Relaxed structures from a DFT study of C on O's site in SrBi2Ta2O9 (Cmc21)

They can include metastable forms and reference structures, such as a clean host or a free molecule. Learned potentials proposed many of the starting structures, and made any amorphous part.

A periodic cell (Bi16CO71Sr8Ta16, charge +5, atomic moments summing to 0.8 μB), relaxed in r2SCAN with forces of up to 0.59 eV/Å left:
112
Lattice="0 0 -11.1166 0 11.1055 -5.5583 12.5713 -2.7764 0" pbc="T T T"
O 1.845 8.412 -15.373
O 10.449 8.419 -15.412
O 6.322 8.399 -15.211
O 0.132 6.747 -14.078
O 4.035 7.359 -14.053
Ta 10.446 4.203 -13.978
O 8.624 4.475 -13.999
Sr 0.01 9.607 -13.998
Ta 2.172 7.01 -13.936
Bi 7.553 6.777 -13.59
Bi 5.045 9.517 -13.597
O 2.228 5.465 -12.677
O 10.7 8.422 -12.705
O 1.922 2.781 -12.554
O 10.644 2.795 -12.582
O 10.893 5.58 -12.636
O 1.773 8.319 -12.589
O 6.326 2.789 -12.447
O 6.242 5.496 -12.387
O 6.35 8.281 -12.37
Sr 12.502 -1.401 -11.459
O 8.654 6.75 -11.474
O 4.011 9.415 -11.36
O 8.526 1.201 -11.28
Ta 10.491 7.005 -11.258
O 0.063 9.969 -11.281
Ta 10.318 1.419 -11.197
Ta 1.948 4.206 -11.194
Sr 12.547 4.272 -11.2
Ta 2.157 9.774 -11.223
O 0.123 4.319 -11.078
Bi 7.484 -1.329 -10.954
Bi 5.231 1.425 -11.026
Bi 7.521 4.319 -10.892
Bi 5.054 7.159 -10.844
O 2.783 0.008 -10.027
O 2.295 5.66 -9.975
O 10.801 5.658 -9.868
O 10.493 8.43 -9.879
O 10.83 0.026 -9.821
O 10.502 2.832 -9.83
O 2.356 2.852 -9.81
O 1.829 8.44 -9.838
O 6.295 0.058 -9.703
O 6.326 2.873 -9.694
O 6.288 5.66 -9.646
O 6.333 8.42 -9.625
O 0.449 0.909 -9.071
Ta 2.724 1.233 -8.65
O 0.053 6.845 -8.611
Ta 10.226 -1.306 -8.455
O 8.603 4.575 -8.469
Ta 2.135 6.982 -8.477
O 3.995 7.369 -8.473
Sr 0.03 9.781 -8.456
O 8.429 -1.116 -8.412
Sr 12.373 1.685 -8.388
Ta 10.436 4.296 -8.439
O 4.441 1.603 -8.27
C 0.19 1.739 -8.169
Bi 7.432 1.298 -8.13
Bi 7.537 6.795 -8.105
Bi 4.972 9.5 -8.096
Bi 5.057 4.057 -8.043
O 1.077 2.365 -7.518
O 2.245 0.006 -7.229
O 2.034 5.448 -7.238
O 10.742 0.062 -7.09
O 10.57 2.874 -7.051
O 10.918 5.631 -7.069
O 1.697 8.276 -7.055
O 10.54 8.375 -7.069
O 6.276 -0.029 -6.82
O 6.37 2.807 -6.822
O 6.262 5.525 -6.834
O 6.341 8.311 -6.84
O 3.745 3.577 -6.13
O 3.999 9.211 -5.957
O 8.623 6.644 -5.78
O 8.562 1.204 -5.712
Ta 10.377 1.435 -5.657
O 0.096 4.356 -5.735
Ta 2.144 9.653 -5.739
Sr 12.542 4.22 -5.627
Ta 2.074 4.309 -5.596
Ta 10.442 6.97 -5.641
O 0.115 10.001 -5.598
Sr 12.491 -1.383 -5.395
Bi 5.055 1.498 -5.373
Bi 7.549 4.335 -5.376
Bi 7.509 -1.232 -5.323
Bi 5.016 7.161 -5.298
O 2.108 0.134 -4.39
O 2.341 5.674 -4.388
O 10.791 0.083 -4.274
O 10.564 2.819 -4.28
O 1.77 2.861 -4.301
O 10.836 5.59 -4.277
O 6.288 0.099 -4.089
O 6.32 2.864 -4.127
O 6.26 5.55 -4.049
O 4.036 1.735 -3.033
Ta 10.4 -1.317 -2.866
O 8.568 -0.99 -2.899
O 0.023 1.302 -2.884
Ta 2.212 1.444 -2.901
Sr 12.519 1.422 -2.904
Bi 5.157 4.073 -2.712
Bi 7.523 1.236 -2.645
O 2.124 -0.041 -1.609
O 10.814 0.078 -1.481
O 6.273 -0.015 -1.291

A periodic cell (Bi36CO161Sr18Ta36, charge -2), relaxed in r2SCAN:
252
Lattice="12.5713 8.3291 0 12.5713 -8.3291 0 0 0 -16.6749" pbc="T T T"
Bi 7.519 4.288 -16.37
Bi 7.551 -1.253 -16.348
Bi 17.631 -1.253 -16.321
Bi 20.119 1.56 -16.266
Bi 17.577 4.34 -16.311
Bi 4.901 1.504 -16.085
O 10.429 -2.688 -15.528
O 14.673 -2.7 -15.515
O 2.059 0.077 -15.517
O 22.906 0.076 -15.538
O 10.415 2.85 -15.514
O 14.647 2.847 -15.52
O 10.809 -5.487 -15.398
O 14.238 -5.508 -15.389
O 14.25 0.049 -15.398
O 10.864 0.053 -15.394
O 10.816 5.605 -15.396
O 14.238 5.601 -15.395
O 18.913 -2.633 -15.174
O 6.291 -2.704 -15.125
O 6.31 0.014 -15.107
O 18.852 0.106 -15.116
O 6.366 2.863 -15.149
O 18.819 2.879 -15.12
O 12.416 -7.205 -14.117
O 12.558 -1.65 -14.085
O 8.626 -0.989 -14.066
O 16.499 -0.975 -14.08
O 21.136 1.811 -14.143
O 12.539 3.923 -14.086
O 16.492 4.532 -14.122
Sr 12.538 -4.183 -13.987
Ta 10.464 -1.382 -14.004
Ta 14.664 -1.385 -14.007
Ta 2.162 1.397 -13.99
Sr 12.558 1.399 -13.984
Ta 23.016 1.375 -13.998
C 4.086 1.693 -13.968
Ta 10.439 4.175 -14.003
Ta 14.651 4.174 -14.011
O 8.596 4.552 -14.023
Sr 12.55 6.95 -13.982
Bi 17.464 -4.56 -13.558
Bi 5.037 -1.5 -13.552
Bi 7.518 -4.337 -13.549
Bi 20.104 -1.605 -13.538
Bi 7.555 1.201 -13.538
Bi 17.572 1.214 -13.546
O 10.443 -2.869 -12.743
O 14.67 -2.864 -12.733
O 1.964 -0.109 -12.723
O 22.942 -0.1 -12.733
O 10.441 2.685 -12.738
O 14.65 2.686 -12.748
O 10.812 -5.619 -12.601
O 14.191 -5.618 -12.614
O 10.885 -0.063 -12.613
O 14.235 -0.062 -12.615
O 10.852 5.493 -12.606
O 14.245 5.479 -12.608
O 6.287 -2.845 -12.333
O 6.287 -0.088 -12.32
O 18.854 -0.061 -12.345
O 6.382 2.734 -12.257
O 18.812 2.708 -12.337
O 18.847 -2.772 -12.222
O 16.503 1.024 -11.363
O 16.477 -4.607 -11.335
O 8.587 -4.529 -11.308
O 12.547 -3.923 -11.295
O 21.173 -1.773 -11.26
O 3.928 -1.729 -11.344
O 8.626 0.972 -11.342
O 12.552 1.637 -11.29
O 12.524 7.155 -11.263
Sr 12.546 -6.975 -11.212
Ta 10.434 -4.187 -11.227
Ta 14.631 -4.199 -11.236
Sr 12.559 -1.411 -11.202
Ta 10.468 1.368 -11.226
Ta 14.664 1.366 -11.236
Sr 12.548 4.155 -11.196
Ta 10.439 6.915 -11.216
Ta 14.648 6.927 -11.239
Bi 17.652 -1.275 -10.825
Bi 7.549 -1.24 -10.757
Bi 5.034 1.536 -10.821
Bi 20.079 1.549 -10.768
Bi 7.503 4.317 -10.808
Bi 17.599 4.341 -10.782
O 10.435 -2.694 -9.967
O 14.678 -2.718 -9.952
O 2.081 0.066 -9.951
O 23.007 0.081 -9.96
O 10.421 2.847 -9.951
O 14.677 2.843 -9.961
O 10.852 -5.498 -9.832
O 14.233 -5.513 -9.832
O 14.268 0.041 -9.839
O 10.87 0.051 -9.832
O 10.832 5.588 -9.816
O 14.252 5.594 -9.84
O 6.29 -2.699 -9.559
O 6.269 0.068 -9.569
O 18.874 0.055 -9.575
O 18.809 2.854 -9.573
O 18.802 -2.737 -9.519
O 6.285 2.842 -9.55
O 8.616 -1.01 -8.559
O 21.172 1.766 -8.557
O 16.503 4.549 -8.557
O 12.541 -7.197 -8.516
Ta 14.661 -6.938 -8.456
O 12.551 -1.646 -8.525
Ta 10.463 -1.385 -8.451
Ta 14.674 -1.388 -8.452
O 16.508 -1.018 -8.478
Ta 23.022 1.39 -8.453
O 3.927 1.756 -8.546
O 12.563 3.907 -8.522
Ta 14.657 4.17 -8.457
Sr 12.554 -4.165 -8.425
Sr 12.563 1.391 -8.425
Ta 10.439 4.168 -8.44
O 8.602 4.532 -8.436
Sr 12.556 6.939 -8.436
Bi 7.513 -4.369 -7.982
Bi 17.595 -4.36 -8.008
Bi 5.018 -1.58 -7.985
Bi 20.1 -1.611 -7.982
Bi 7.51 1.206 -8.006
Bi 17.58 1.155 -7.986
O 10.438 -2.871 -7.188
O 14.662 -2.865 -7.175
O 2.093 -0.087 -7.178
O 22.999 -0.093 -7.185
O 10.462 2.676 -7.176
O 14.677 2.688 -7.183
O 10.854 -5.62 -7.057
O 14.248 -5.618 -7.059
O 10.864 -0.07 -7.053
O 14.239 -0.064 -7.062
O 14.253 5.489 -7.058
O 10.881 5.487 -7.05
O 6.277 -2.887 -6.785
O 18.811 -2.884 -6.765
O 6.254 -0.097 -6.794
O 18.862 -0.117 -6.779
O 6.287 2.674 -6.79
O 18.819 2.658 -6.787
O 8.605 -4.558 -5.779
O 16.499 -4.57 -5.769
O 3.931 -1.778 -5.776
O 21.181 -1.79 -5.776
O 8.611 0.986 -5.764
O 16.503 0.983 -5.795
Sr 12.557 -6.958 -5.654
Ta 10.453 -4.188 -5.678
Ta 14.66 -4.191 -5.675
O 12.554 -3.935 -5.749
Sr 12.566 -1.414 -5.651
Ta 10.455 1.363 -5.671
Ta 14.657 1.363 -5.677
O 12.564 1.623 -5.739
Sr 12.558 4.14 -5.652
Ta 10.455 6.916 -5.677
Ta 14.653 6.92 -5.676
O 12.556 7.183 -5.745
Bi 7.533 -1.203 -5.194
Bi 17.585 -1.235 -5.199
Bi 20.084 1.549 -5.207
Bi 5.007 1.551 -5.215
Bi 7.509 4.321 -5.212
Bi 17.579 4.337 -5.192
O 10.461 -2.709 -4.413
O 14.675 -2.71 -4.401
O 2.095 0.067 -4.4
O 23.013 0.071 -4.408
O 10.441 2.844 -4.401
O 14.675 2.845 -4.404
O 10.857 -5.505 -4.283
O 14.248 -5.506 -4.278
O 10.88 0.046 -4.282
O 14.264 0.044 -4.28
O 10.863 5.601 -4.281
O 14.247 5.599 -4.281
O 6.278 -2.683 -4
O 18.815 -2.71 -4
O 6.245 0.084 -4.01
O 18.847 0.085 -4.01
O 6.274 2.85 -4.031
O 18.825 2.862 -4.012
O 12.557 -7.184 -2.976
O 12.566 -1.645 -2.971
O 8.623 -1.045 -3.049
O 16.506 -1.02 -2.989
O 3.932 1.749 -3.02
O 21.176 1.759 -3
O 12.555 3.908 -2.971
O 8.609 4.548 -2.996
O 16.501 4.526 -3.009
Ta 14.655 -6.937 -2.894
Sr 12.555 -4.166 -2.867
Ta 10.464 -1.387 -2.901
Ta 14.661 -1.392 -2.89
Sr 12.56 1.39 -2.875
Ta 23.025 1.395 -2.9
Ta 10.453 4.174 -2.895
Ta 14.655 4.171 -2.894
Sr 12.553 6.95 -2.868
Bi 7.522 -4.359 -2.41
Bi 17.598 -4.376 -2.408
Bi 20.096 -1.571 -2.422
Bi 5.048 -1.542 -2.431
Bi 7.539 1.237 -2.399
Bi 17.585 1.207 -2.402
O 10.451 -2.86 -1.631
O 14.665 -2.865 -1.615
O 2.082 -0.089 -1.624
O 23.034 -0.084 -1.639
O 10.432 2.692 -1.623
O 14.658 2.691 -1.625
O 10.851 -5.612 -1.504
O 14.259 -5.616 -1.498
O 10.857 -0.065 -1.506
O 14.249 -0.062 -1.501
O 10.868 5.487 -1.506
O 14.254 5.493 -1.497
O 6.354 -0.182 -1.278
O 6.387 2.757 -1.272
O 6.277 -2.886 -1.218
O 18.806 -2.858 -1.216
O 18.848 -0.112 -1.227
O 18.821 2.675 -1.226
O 21.177 -1.754 -0.309
O 16.505 -4.551 -0.182
O 8.593 -4.532 -0.236
O 12.546 -3.931 -0.178
O 3.93 -1.758 -0.174
O 8.614 0.985 -0.232
O 16.501 1.031 -0.232
O 12.543 1.632 -0.193
O 12.534 7.182 -0.171
Sr 12.545 -6.951 -0.066
Ta 10.447 -4.184 -0.111
Ta 14.659 -4.195 -0.1
Sr 12.556 -1.412 -0.09
Ta 23.012 -1.398 -0.121
Ta 10.461 1.37 -0.115
Ta 14.657 1.367 -0.116
Sr 12.547 4.156 -0.086
Ta 14.653 6.93 -0.107

A periodic cell (Bi36CO161Sr18Ta36), relaxed in r2SCAN with forces of up to 0.13 eV/Å left:
252
Lattice="12.5713 8.3291 0 12.5713 -8.3291 0 0 0 -16.6749" pbc="T T T"
Bi 7.508 -1.236 -16.394
Bi 17.602 -1.157 -16.388
Bi 7.518 4.319 -16.424
Bi 20.136 1.574 -16.272
Bi 17.601 4.344 -16.3
Bi 4.884 1.576 -16.166
O 10.401 -2.682 -15.528
O 14.674 -2.701 -15.516
O 2.196 0.085 -15.522
O 22.998 0.077 -15.532
O 10.462 2.849 -15.525
O 14.689 2.851 -15.523
O 10.848 -5.484 -15.397
O 14.366 -5.511 -15.388
O 14.271 0.045 -15.393
O 10.887 0.053 -15.407
O 10.884 5.609 -15.407
O 14.278 5.611 -15.395
O 18.843 -2.651 -15.159
O 6.286 0.103 -15.151
O 6.205 3.023 -15.221
O 6.305 -2.672 -15.126
O 18.866 0.099 -15.134
O 18.836 2.868 -15.099
O 12.508 -7.166 -14.082
O 12.539 -1.661 -14.081
O 16.526 -1.076 -14.09
O 8.635 -0.878 -14.073
O 21.189 1.788 -14.147
O 12.578 3.915 -14.091
O 16.515 4.538 -14.11
O 8.631 4.564 -14.134
Ta 10.501 -6.942 -14.007
Sr 12.597 -4.215 -13.977
Ta 10.496 -1.385 -14.012
Ta 14.672 -1.381 -14.007
Ta 2.32 1.424 -13.97
Sr 12.568 1.403 -13.991
Ta 10.464 4.178 -14.024
Ta 14.663 4.172 -14.013
Sr 12.591 6.982 -13.996
Bi 17.522 -4.054 -13.812
C 4.218 1.725 -13.663
Bi 7.555 1.029 -13.573
Bi 7.553 -4.38 -13.515
Bi 5.002 -1.591 -13.514
Bi 20.15 -1.621 -13.534
Bi 17.62 1.167 -13.528
O 5.351 2.153 -13.019
O 10.391 -2.854 -12.744
O 14.674 -2.865 -12.737
O 2.015 -0.107 -12.722
O 22.977 -0.095 -12.735
O 10.459 2.696 -12.746
O 14.691 2.684 -12.743
O 10.829 -5.609 -12.611
O 14.236 -5.603 -12.595
O 10.893 -0.057 -12.62
O 14.252 -0.063 -12.624
O 10.878 5.499 -12.629
O 14.255 5.483 -12.613
O 18.889 -3.017 -12.414
O 6.281 -2.932 -12.314
O 6.329 -0.222 -12.334
O 18.873 -0.157 -12.335
O 18.847 2.63 -12.328
O 8.611 0.98 -11.355
Sr 12.578 -6.953 -11.257
O 8.605 -4.582 -11.315
O 12.516 -3.92 -11.301
O 3.938 -1.776 -11.344
O 21.186 -1.841 -11.32
O 16.509 0.957 -11.311
O 12.569 1.631 -11.295
O 12.535 7.17 -11.269
O 16.515 -4.553 -11.213
Ta 10.467 -4.179 -11.228
Ta 14.699 -4.206 -11.237
Sr 12.566 -1.413 -11.201
Ta 10.456 1.368 -11.243
Ta 14.66 1.37 -11.232
Sr 12.561 4.147 -11.217
Ta 10.481 6.921 -11.232
Ta 14.662 6.929 -11.249
Bi 17.598 4.305 -10.758
Bi 7.527 -1.263 -10.731
Bi 17.576 -1.2 -10.725
Bi 20.121 1.555 -10.744
Bi 7.629 4.395 -10.665
Bi 4.866 1.514 -10.602
O 10.416 -2.698 -9.952
O 14.633 -2.696 -9.964
O 2.125 0.07 -9.96
O 22.993 0.068 -9.959
O 10.432 2.847 -9.97
O 14.686 2.851 -9.964
O 10.857 -5.512 -9.834
O 14.232 -5.507 -9.835
O 10.849 0.049 -9.84
O 14.25 0.052 -9.841
O 10.859 5.592 -9.842
O 14.256 5.596 -9.837
O 6.281 2.84 -9.662
O 18.874 -2.668 -9.554
O 18.843 2.857 -9.554
O 6.276 -2.715 -9.543
O 6.235 0.04 -9.526
O 18.855 0.095 -9.543
O 16.511 -1.016 -8.581
O 3.921 1.76 -8.57
O 8.615 4.545 -8.597
O 12.571 -7.212 -8.538
O 12.552 -1.626 -8.519
Ta 14.656 -1.385 -8.466
O 8.604 -1.003 -8.5
Ta 23.021 1.398 -8.457
O 21.176 1.757 -8.531
O 12.542 3.909 -8.531
Ta 14.675 4.18 -8.461
O 16.518 4.527 -8.53
Ta 14.601 -6.939 -8.446
Sr 12.559 -4.145 -8.446
Ta 10.457 -1.376 -8.448
Sr 12.563 1.383 -8.432
Ta 10.491 4.162 -8.449
Sr 12.557 6.931 -8.433
Bi 7.533 -4.336 -7.969
Bi 17.609 -4.316 -7.978
Bi 5.023 -1.576 -7.965
Bi 7.547 1.178 -7.977
Bi 17.591 1.228 -7.965
Bi 20.113 -1.522 -7.943
O 10.453 -2.864 -7.183
O 14.671 -2.859 -7.192
O 2.104 -0.086 -7.18
O 23.028 -0.084 -7.186
O 10.434 2.688 -7.186
O 14.66 2.693 -7.191
O 10.882 -5.619 -7.065
O 14.251 -5.618 -7.06
O 10.867 -0.057 -7.056
O 14.267 -0.06 -7.066
O 10.851 5.488 -7.059
O 14.252 5.49 -7.063
O 6.3 -2.87 -6.769
O 18.842 -2.861 -6.783
O 6.256 -0.092 -6.769
O 18.859 -0.085 -6.772
O 6.299 2.683 -6.824
O 18.837 2.686 -6.776
O 8.624 -4.56 -5.778
O 16.517 -4.541 -5.83
O 12.573 -3.923 -5.751
O 3.938 -1.784 -5.768
O 21.187 -1.755 -5.774
O 8.611 1 -5.794
O 16.514 1.014 -5.776
O 12.562 7.178 -5.752
Ta 10.473 -4.183 -5.677
Ta 14.667 -4.174 -5.679
Sr 12.568 -1.399 -5.656
Ta 10.462 1.37 -5.671
Ta 14.663 1.377 -5.679
O 12.556 1.628 -5.749
Ta 10.472 6.934 -5.667
Ta 14.663 6.92 -5.671
Sr 12.563 -6.955 -5.636
Sr 12.567 4.148 -5.644
Bi 7.536 -1.215 -5.184
Bi 17.585 -1.203 -5.174
Bi 5.032 1.557 -5.22
Bi 20.119 1.572 -5.192
Bi 7.541 4.348 -5.195
Bi 17.59 4.341 -5.186
O 10.462 -2.706 -4.408
O 14.698 -2.7 -4.41
O 2.107 0.074 -4.406
O 23.028 0.083 -4.405
O 10.442 2.857 -4.408
O 14.671 2.854 -4.409
O 10.878 -5.498 -4.281
O 14.276 -5.494 -4.287
O 10.86 0.052 -4.282
O 14.263 0.053 -4.288
O 10.872 5.608 -4.282
O 14.258 5.604 -4.281
O 6.292 -2.685 -3.994
O 18.845 -2.674 -4.006
O 6.26 0.101 -4.009
O 18.865 0.105 -3.998
O 6.295 2.871 -4.045
O 18.841 2.867 -3.997
O 12.576 -7.178 -2.98
O 12.574 -1.634 -2.986
O 8.623 -1.042 -3.005
O 16.516 -1.002 -3.004
O 3.948 1.78 -3.021
O 21.201 1.775 -3.002
O 12.566 3.916 -2.972
O 16.518 4.535 -3.008
O 8.621 4.559 -2.998
Ta 10.479 -6.925 -2.885
Ta 14.673 -6.929 -2.897
Sr 12.571 -4.157 -2.872
Ta 10.469 -1.383 -2.898
Ta 14.666 -1.375 -2.898
Sr 12.568 1.396 -2.877
Ta 10.472 4.179 -2.893
Ta 14.667 4.181 -2.889
Sr 12.576 6.956 -2.858
Bi 17.595 -4.362 -2.424
Bi 7.54 -4.338 -2.413
Bi 5.022 -1.556 -2.418
Bi 20.117 -1.543 -2.438
Bi 7.528 1.233 -2.411
Bi 17.605 1.254 -2.43
O 10.486 -2.861 -1.623
O 14.666 -2.852 -1.628
O 2.123 -0.079 -1.631
O 23.045 -0.085 -1.635
O 10.456 2.697 -1.628
O 14.687 2.691 -1.628
O 10.881 -5.611 -1.493
O 14.268 -5.61 -1.501
O 10.876 -0.06 -1.508
O 14.263 -0.06 -1.504
O 10.885 5.497 -1.505
O 14.271 5.496 -1.505
O 6.303 -0.14 -1.261
O 6.345 2.729 -1.272
O 6.305 -2.862 -1.214
O 18.83 -2.838 -1.235
O 18.867 -0.081 -1.247
O 18.839 2.696 -1.222
O 21.196 -1.758 -0.252
O 8.614 -4.54 -0.229
O 16.522 -4.515 -0.239
O 3.956 -1.788 -0.234
O 8.622 1.011 -0.23
O 16.517 0.999 -0.224
O 12.579 1.63 -0.194
O 12.587 7.202 -0.175
Ta 10.46 -4.18 -0.109
Ta 14.663 -4.179 -0.113
O 12.575 -3.94 -0.148
Ta 2.112 -1.381 -0.099
Sr 12.57 -1.407 -0.101
Ta 10.468 1.37 -0.12
Ta 14.662 1.375 -0.119
Sr 12.576 4.159 -0.092
Ta 10.468 6.93 -0.117
Sr 12.603 -6.941 -0.035

A periodic cell (Bi36CO161Sr18Ta36, charge +2), relaxed in r2SCAN:
252
Lattice="12.5713 8.3291 0 12.5713 -8.3291 0 0 0 -16.6749" pbc="T T T"
Bi 7.371 -1.25 -16.463
Bi 20.037 1.602 -16.383
Bi 17.528 -1.102 -16.307
Bi 17.565 4.362 -16.297
Bi 7.369 4.172 -16.117
O 10.479 -2.722 -15.497
O 14.736 -2.7 -15.509
O 2.179 0.059 -15.531
O 23.135 0.075 -15.461
O 10.451 2.832 -15.482
O 14.702 2.869 -15.517
O 10.877 -5.536 -15.393
O 14.461 -5.523 -15.371
O 10.851 0.041 -15.412
O 14.259 0.057 -15.399
O 5.605 0.192 -15.402
O 10.859 5.601 -15.404
O 14.283 5.599 -15.401
O 6.214 -2.571 -15.161
O 18.831 -2.51 -15.111
O 18.829 0.189 -15.128
O 18.833 2.929 -15.122
C 5.495 1.069 -14.464
O 8.55 -1.005 -14.205
O 4.309 1.512 -14.158
O 12.589 -1.621 -14.065
O 16.502 -0.929 -14.146
O 12.569 3.922 -14.075
O 8.613 4.567 -14.115
O 16.52 4.557 -14.081
O 12.741 -7.181 -14.027
Sr 12.605 -4.135 -13.995
Ta 10.376 -1.358 -14.036
Ta 14.657 -1.376 -13.998
Ta 2.057 1.347 -14.027
Sr 12.538 1.374 -13.992
Ta 22.966 1.424 -14.005
O 21.153 1.717 -14.015
Ta 10.451 4.176 -14.005
Ta 14.64 4.166 -14.002
Sr 12.553 6.924 -13.999
Bi 17.855 -4.229 -13.763
Bi 7.558 -4.349 -13.466
Bi 20.137 -1.442 -13.549
Bi 17.574 1.249 -13.532
Bi 4.91 -1.713 -13.369
Bi 7.551 1.292 -13.328
O 2.293 -0.107 -12.755
O 10.916 -5.606 -12.656
O 10.418 -2.829 -12.736
O 14.724 -2.844 -12.711
O 23.113 -0.045 -12.73
O 10.414 2.725 -12.699
O 14.682 2.693 -12.737
O 14.506 -5.631 -12.614
O 10.791 -0.041 -12.631
O 14.274 -0.046 -12.607
O 10.873 5.516 -12.623
O 14.267 5.5 -12.621
O 18.921 -2.846 -12.404
O 18.847 -0.084 -12.356
O 6.288 -2.948 -12.291
O 6.312 -0.163 -12.274
O 18.862 2.652 -12.315
O 6.362 2.788 -12.233
O 8.653 -4.594 -11.379
O 12.566 -3.957 -11.357
O 3.941 -1.88 -11.287
O 21.202 -1.674 -11.346
O 16.515 1.004 -11.295
O 12.55 1.627 -11.316
O 12.628 7.215 -11.335
Sr 12.581 -6.912 -11.199
Ta 10.511 -4.161 -11.246
Ta 14.764 -4.177 -11.213
Sr 12.561 -1.41 -11.237
Ta 23.046 -1.386 -11.235
O 8.606 1.015 -11.169
Ta 10.476 1.377 -11.205
Ta 14.669 1.373 -11.228
Sr 12.563 4.148 -11.203
Ta 14.649 6.932 -11.212
O 16.571 -4.513 -11.006
Bi 17.586 -1.218 -10.761
Bi 20.127 1.542 -10.76
Bi 7.54 4.34 -10.788
Bi 7.543 -1.219 -10.716
Bi 4.995 1.648 -10.681
Bi 17.576 4.279 -10.679
O 14.625 -2.684 -9.954
O 2.146 0.092 -9.969
O 14.669 2.866 -9.963
O 10.473 -2.713 -9.946
O 23.081 0.079 -9.945
O 10.477 2.857 -9.93
O 10.89 5.619 -9.854
O 10.873 -5.503 -9.848
O 14.232 -5.494 -9.84
O 10.892 0.04 -9.835
O 14.239 0.066 -9.835
O 14.258 5.616 -9.824
O 18.848 -2.686 -9.584
O 18.86 0.084 -9.573
O 6.289 -2.705 -9.535
O 6.256 0.078 -9.505
O 18.873 2.839 -9.525
O 6.36 2.868 -9.51
O 16.515 -0.994 -8.591
O 3.954 1.799 -8.577
O 12.596 -7.175 -8.502
Ta 10.472 -6.912 -8.453
Ta 14.664 -6.91 -8.45
O 12.57 -1.622 -8.49
Ta 14.657 -1.359 -8.465
O 8.628 -1.006 -8.506
O 21.196 1.762 -8.53
O 12.577 3.933 -8.507
O 16.518 4.537 -8.539
O 8.639 4.591 -8.516
Sr 12.581 -4.139 -8.433
Ta 10.48 -1.369 -8.44
Sr 12.566 1.408 -8.416
Ta 10.474 4.194 -8.441
Ta 14.657 4.176 -8.448
Sr 12.57 6.965 -8.415
Bi 7.572 -4.335 -7.97
Bi 17.625 -4.29 -8.004
Bi 5.038 -1.55 -7.997
Bi 20.144 -1.563 -8
Bi 7.555 1.22 -8.02
Bi 17.61 1.206 -8.005
O 10.471 -2.839 -7.155
O 14.693 -2.838 -7.18
O 2.137 -0.07 -7.184
O 23.047 -0.051 -7.161
O 10.455 2.726 -7.154
O 14.683 2.701 -7.179
O 10.883 -5.586 -7.07
O 14.298 -5.592 -7.053
O 10.877 -0.035 -7.058
O 14.278 -0.046 -7.058
O 10.897 5.525 -7.062
O 14.274 5.509 -7.055
O 6.313 -2.858 -6.785
O 18.868 -2.847 -6.804
O 6.264 -0.066 -6.768
O 18.896 -0.061 -6.784
O 6.307 2.68 -6.798
O 18.843 2.706 -6.768
O 8.63 -4.544 -5.78
O 16.552 -4.497 -5.785
O 3.965 -1.778 -5.755
O 21.204 -1.764 -5.802
O 16.527 1.004 -5.769
Sr 12.569 -6.93 -5.684
Ta 10.477 -4.17 -5.669
Ta 14.709 -4.143 -5.69
O 12.583 -3.932 -5.716
Ta 2.121 -1.406 -5.683
Sr 12.575 -1.391 -5.652
O 8.627 0.989 -5.749
Ta 10.468 1.383 -5.668
Ta 14.677 1.381 -5.675
O 12.575 1.633 -5.725
Ta 10.485 6.943 -5.671
O 12.577 7.208 -5.723
Sr 12.571 4.157 -5.647
Bi 5.105 1.574 -5.289
Bi 17.626 4.318 -5.274
Bi 7.561 -1.19 -5.232
Bi 17.601 -1.177 -5.212
Bi 20.096 1.541 -5.237
Bi 7.593 4.386 -5.226
O 10.449 -2.712 -4.368
O 14.695 -2.689 -4.395
O 2.149 0.09 -4.409
O 23.012 0.078 -4.369
O 10.449 2.848 -4.378
O 14.704 2.868 -4.407
O 10.871 -5.509 -4.279
O 14.346 -5.489 -4.276
O 10.866 0.047 -4.276
O 14.282 0.067 -4.275
O 10.869 5.608 -4.288
O 14.284 5.62 -4.279
O 6.307 0.124 -4.052
O 6.314 -2.719 -4.026
O 18.862 -2.674 -4.021
O 18.858 0.12 -4.016
O 6.313 2.9 -4.03
O 18.843 2.863 -4.014
O 12.594 -7.173 -2.991
O 12.579 -1.61 -2.974
O 16.534 -1.012 -2.999
O 12.568 3.936 -2.978
O 8.619 4.562 -3.028
Ta 10.435 -6.909 -2.891
Ta 14.576 -6.933 -2.942
Sr 12.58 -4.127 -2.893
Ta 10.472 -1.36 -2.89
Ta 14.669 -1.353 -2.896
O 8.617 -0.999 -2.947
Sr 12.563 1.406 -2.868
O 21.172 1.782 -2.926
Ta 10.46 4.186 -2.892
Ta 14.658 4.173 -2.897
O 16.523 4.564 -2.947
Sr 12.555 6.94 -2.883
O 3.951 1.689 -2.772
Bi 17.681 -4.115 -2.582
Bi 7.535 -4.335 -2.48
Bi 4.948 -1.672 -2.541
Bi 7.547 1.241 -2.492
Bi 17.587 1.232 -2.459
Bi 20.169 -1.54 -2.308
O 10.534 -2.831 -1.583
O 14.668 -2.839 -1.617
O 2.088 -0.056 -1.612
O 23.107 -0.02 -1.59
O 10.473 2.727 -1.598
O 14.67 2.701 -1.628
O 10.907 -5.577 -1.513
O 14.259 -5.614 -1.489
O 10.869 -0.032 -1.499
O 14.272 -0.049 -1.499
O 10.848 5.534 -1.505
O 14.226 5.494 -1.515
O 6.173 -0.04 -1.326
O 6.205 2.679 -1.315
O 18.852 -2.861 -1.232
O 6.318 -2.811 -1.241
O 18.877 -0.019 -1.213
O 18.811 2.735 -1.246
Bi 4.506 1.513 -0.653
O 3.923 -1.796 -0.36
O 16.528 -4.576 -0.326
O 8.63 -4.498 -0.233
O 21.195 -1.573 -0.241
O 8.581 1.05 -0.244
O 16.51 1.024 -0.215
O 12.572 1.636 -0.169
O 12.59 7.184 -0.176
Sr 12.568 -6.951 -0.117
Ta 10.466 -4.177 -0.117
Ta 14.673 -4.151 -0.13
O 12.622 -3.965 -0.099
Sr 12.558 -1.394 -0.082
Ta 10.425 1.378 -0.116
Ta 14.644 1.383 -0.106
Sr 12.543 4.146 -0.1
Ta 10.479 6.943 -0.103
Ta 14.653 6.904 -0.134
